NaTaO3 (Pnma): calculated and measured properties

Volume: calculated: r2SCAN 12.81 Å³/atom; PBEsol 12.9 Å³/atom | experiment: 11.74 Å³/atom (diffraction); 12.54 Å³/atom (diffraction)
Density: calculated: r2SCAN 6.53 g/cm³ | experiment: 7.119 g/cm³ (perovskite type, X-ray cell volume)
Formation energy: calculated: r2SCAN -2.703 eV/atom | experiment: -1378 kJ/mol, or -2.856 eV/atom (formation enthalpy, orthorhombic perovskite, powder, 298 K, oxide melt solution calorimetry with thermochemical cycle)
Band gap: calculated: PBEsol 2.14 eV; HSE06@PBE 4.09 eV; HSE06 3.83 eV; GLLB-SC 4.65 eV; r2SCAN 2.71 eV | experiment: 4.0 eV (perovskite, approximate); 3.96 eV (perovskite)